Calculated properties

tetragonal BiMnO3 (P4mm), at p = 6 GPa by DFT-LDA -> density of states N(E) averaged over approximately E_F ± 0.2 eV 0.270 states/eV per atom, DOS spin polarization near E_F -13.41 %, maximum site-projected spin moment 3.520 μ_B; vs observed: BiMnO3 (monoclinic perovskite, C2) at ambient pressure: ordered moment 3.2 μB (for Mn, 20 K, neutron powder diffraction)
Nb2W2S3Se5 (P3m1) by r²SCAN (remark: doubtful: it includes the strain energy of another functional's geometry) -> formation energy from the elements -0.8 eV atom⁻¹
mikasaite (Fe2S3O12), +1% isotropic strain within the (0001) plane by MACE-MPA-0 (machine-learned potential) -> mean atomic volume 14 Å³ per atom; vs observed: unstrained Fe2S3O12 (R-3): volume 12.77 Å³/atom (diffraction)
tetragonal GeSi3O8 (P-4m2), at p = 3 GPa by rev-vdW-DF2 (remark: doubtful) -> hole effective mass (harmonic mean over directions) 1.736 m_0
alpha-GeTe (R3m), -0.8% biaxial strain in the (0001) plane by GGA-PBEsol -> E_strain 1.140 meV atom⁻¹, ⟨σ_∥⟩ (tension positive) -0.826 GPa
monoclinic SiSe2 (P21/c) by PBE+D3(BJ) -> energy per atom referenced to the Ibam structure -17.50 meV atom⁻¹
NbSi5C3Ge3 (P3m1) by rSCAN -> calculated bandgap 0.0 eV
tetragonal TaNiAl2 (I4/mmm), at p = 4.5 GPa by RPBE -> calculated bandgap 0.0 eV
alpha-Sn (Fd-3m) by GFN1-xTB (tight binding) -> mean atomic volume 34 Å³ per atom; vs observed: volume 34.19 Å³/atom (diffraction)
rhombohedral GaAl (R-3m) by GGA-PBE -> mean atomic volume 18 Å³ per atom
SnO2 (P-3m1) by PBE+D3(BJ) (remark: without LO-TO splitting) -> top zone-centre optical mode 487 cm⁻¹; vs observed: SnO2 (rutile, P42/mnm): highest zone-centre phonon 782 cm⁻¹ (single crystal, B2g, Raman active)
cubic SrCaZrTiO6 (F-43m) by GGA-PBE -> lattice parameter along the a axis 8.053 Å, crystallographic density D_x 4.615 g cm⁻³, mean nearest-neighbour (NN) spacing 2.145 Å
MoReTe4 (Cm) by DFT-LDA -> formation energy from the elements 0.0 eV atom⁻¹
orthorhombic CdHg3S3Se (Amm2) by PET-MAD-S 1.6 (machine-learned potential) -> lowest optical-branch frequency at the BZ center (negative for an imaginary mode) 17.42 cm⁻¹
orthorhombic TaWMo2Si8 (Cmm2), at p = 1.5 GPa by r2SCAN+rVV10 -> mean atomic volume 14 Å³ per atom
hexagonal WC, -1.5% isotropic strain within the (0001) plane by GGA-PBE -> strain along the (0001) plane normal 0.566 %
HfTa2O6 (P-3m1) by MACE-MPA-0 (machine-learned potential) (remark: doubtful: it relaxed to a cell whose proportions differ from the given one's by over 8%) -> lowest optical-branch frequency at the BZ center (negative for an imaginary mode) 61.16 cm⁻¹
tetragonal Co15Al4 (P4/mmm), -2% isotropic strain within the (001) plane by MEAM (force field) -> E_strain 8.983 meV atom⁻¹, ⟨σ_∥⟩ (tension positive) -6.143 GPa
rhombohedral MgZnSn2O6 (R3) by GGA-PBEsol (remark: without LO-TO splitting) -> top zone-centre optical mode 610 cm⁻¹
Mo2Se3Te (P3m1), P3m1 order with 6% unlike pairs by DFT-LDA -> calculated bandgap 0.5 eV; vs observed: Mo2Se3Te (alloy, P63/mmc): optical gap 1.42 eV (1 layer, photoluminescence peak)
α-LiH2N by PBE0@PBE -> calculated smallest valence-to-conduction band gap at the same k-point 5.792 eV
Cs3NbO8 (I-42m) by WC (remark: doubtful: it includes the strain energy of another functional's geometry) -> formation energy from the elements -1.5 eV atom⁻¹
monoclinic MgCd2ZnO4 (Pm) by HSE06@PBE -> calculated smallest valence-to-conduction band gap at the same k-point 2.000 eV
orthorhombic BrF3 (Cmc21) by WC -> effective mass of electrons 1.47 m_0
rhombohedral LaBiO3 (R3c), uniaxially strained by -1% along [0001] by GGA-PBEsol -> lattice parameter along the a axis 6.248 Å, cell parameter along the c axis 14.68 Å, crystallographic density D_x 7.949 g cm⁻³, mean nearest-neighbour (NN) spacing 2.283 Å, minimum first-shell distance around La 2.370 Å, distance from La to its farthest first-shell neighbor 2.483 Å
tetragonal RuMoSi4 (P4/mmm) by GGA-PBEsol -> mean atomic volume 15 Å³ per atom
monoclinic AgHgAsS3 (Cc), -0.8% isotropic strain within the (010) plane by SevenNet-0 (machine-learned potential) -> E_strain 0.319 meV atom⁻¹, ⟨σ_∥⟩ (tension positive) -0.257 GPa
MgZnCl4, 2D sheet by GGA-PBEsol -> calculated smallest valence-to-conduction band gap at the same k-point 4.869 eV
orthorhombic SrSnTi2O6 (Amm2) by MACE-MPA-0 (machine-learned potential) -> lowest optical-branch frequency at the BZ center (negative for an imaginary mode) -59.52 cm⁻¹
rhombohedral Nd2Os5Co12 (R-3m) by GGA-PBE -> formation energy from the elements 0.0 eV atom⁻¹
monoclinic PtNi6 (C2/m), in the ferromagnetic phase by r²SCAN -> magnetic moment per atom 0.7 μB/atom
rhombohedral InGaSc2N4 (R3m) by GGA-PBE -> lattice parameter along the a axis 3.436 Å, cell parameter along the c axis 33.55 Å, crystallographic density D_x 4.799 g cm⁻³, mean nearest-neighbour (NN) spacing 2.065 Å, minimum first-shell distance around Ga 1.950 Å, distance from Ga to its farthest first-shell neighbor 2.073 Å